Within PBE, a freestanding sheet of WMoTe₄ is found to have a mean density of states in a window of roughly ±0.4 eV centred on E_F of 0.261 states/eV per atom.
Within LDA, Ge₃Si₂C in Imm2 is found to have a mean density of states in a window of roughly ±0.2 eV centred on E_F of 0.064 states/eV per atom, a modulus of rigidity (Hill average) of 73.57 GPa and an E_VRH of 178.6 GPa.
CuAl₃ in P3̄m1 was studied in EAM (force field), where its mean atomic volume equals 14.7 Å^3/atom.
Within PET-MAD-S 1.6 (machine-learned potential), Zr substituting for Mo in beta-MoSi2 in P6222 (1 in 9) is found to have a substitution energy of 0.38 eV.
Within PW91, InGaNSb in R3m is found to have a mean density of states in a window of roughly ±0.2 eV centred on E_F of 0.227 states/eV per atom.
Within LDA, a sheet of CdSbSe3 is found to have an ionisation energy of 5.69 eV.
Within PET-OMAD-S+D3(BJ) (machine-learned potential), a (101̄0)-oriented surface of alpha-NaS (t_film = 11.1 Å) is found to have a γ_surf of 0.74 J m⁻².
A (111)-oriented surface of vacancy-ordered double perovskite Rb₂TiCl₆ in Fm3̄m (t_film = 11.8 Å) was studied in HSEsol, where its ionisation energy equals 7.71 eV.
Within PBE, a sheet of Mg2CaCl6 is found to have an ionisation energy of 8.41 eV.
A (110)-oriented surface of B2 FeRh in Pm3̄m (t_film = 6.3 Å) was studied in PBEsol, where its spin polarization around the Fermi energy equals -48.74 % and its largest local spin magnetic moment μ_spin equals 3.243 Bohr magnetons.
Within GW (G0W0@PBE), ZrTiO₄ in I4₁/a is found to have a theoretical electronic band gap of 4.84 eV. Measurements on ZrTiO4 (alloy, Pbcn) find a band gap of 3.65 eV (diffuse reflectance at room temperature).
A sheet of PdTa2S5Se in Cm (1 layer) was studied in rVV10 (remark: doubtful), where its WF equals 5.50 eV.